DFT (LDA) predicts that the Pt3Si4Zr2 (110) surface (space group Cmce, orthorhombic) (t_film = 5.1 Å) has a calculated band gap of 0.00 eV. HSE06+D3 predicts that a two-dimensional (2D) nanosheet of HfS2Se2Zr (space group Cm, monoclinic) (1-layer-thick film) has a calculated band gap of 1.53 eV. hybrid DFT (HSE06) gives the Ba2BiNbO6 (010) surface (space group C2/m, monoclinic) (t_film = 12.0 Å) a calculated band gap of 3.64 eV. As measured, Ba2BiNbO6 (double perovskite, R-3) has a band gap of 2.8 eV (film, 300 K, UV-vis-NIR absorption). DFT-PBEsol predicts that the GaIn2Sb3 (010) surface (space group Imm2, orthorhombic) (t_film = 20.3 Å) has a calculated band gap of 0.18 eV. hybrid DFT (HSE06) gives AlGaPZr6 (space group P-6, hexagonal) a calculated band gap of 0.00 eV. hybrid DFT (HSE06) gives the Ca2InPt2 (010) surface (space group C2/c, monoclinic) (t_film = 5.6 Å) a calculated band gap of 0.00 eV. PBEsol0 gives Ba2O6SnTi (space group Fm-3m, cubic) a calculated band gap of 5.28 eV. HISS predicts that a (100) surface slab of PdSc2Si2 (approximately 13 Å thick, indexed in the ordered unit cell, with Lu on the outermost Sc sites) has a calculated band gap of 0.00 eV. DFT (LDA) gives the (11-20) surface of RbHgBiBr6 (space group P312) (14.6 Å film) a calculated band gap of 2.51 eV. rVV10 gives a two-dimensional (2D) nanosheet of PtS6Sn2 (space group C2/m, monoclinic) (2-layer) a calculated band gap of 1.35 eV. MGGAC gives a (001) surface slab of Se2Ti (~8 Å thick, outermost Se replaced by Te) a calculated band gap of 0.00 eV. HISS predicts that the AgPdZn2 (110) surface (space group Fm-3m, cubic) (t_film = 8.7 Å) has a calculated band gap of 0.00 eV. DFT (r2SCAN) gives AgAu6CuSn6 (space group R3, rhombohedral) a calculated band gap of 0.00 eV. hybrid DFT (HSE06) gives MoTa9 (space group C2/m, monoclinic) a calculated band gap of 0.00 eV. hybrid DFT (HSE06) predicts that the Ag3Cu7 (101) surface (space group P4/mmm, tetragonal) (t_film = 5.6 Å) has a calculated band gap of 0.00 eV. hybrid DFT (HSE06) predicts that a (11-20) surface slab of AsGa2In2P3 (approximately 10 Å thick, indexed in the ordered unit cell, with Sb on the outermost As sites) has a calculated band gap of 1.89 eV.